DFT results

As measured, GaAl2N3 (alloy, P63mc) has a band gap of 4.87 eV (film, optical transmittance and reflectance). When GaAl2N3 [I-4m2] is calculated with r2SCAN+D3(BJ), the calculated lowest direct bandgap is 3.855 eV.
We ran PBEsol+U on a (001)-oriented film of Tm (thulium) (about 8 Å thick, with zirconium in place of the outermost thulium) (remark: doubtful) and found that its density of states N(E) averaged over approximately EF ± 0.2 eV is 2.130 states/eV per atom and its spin polarisation near the Fermi level is 11.22 %.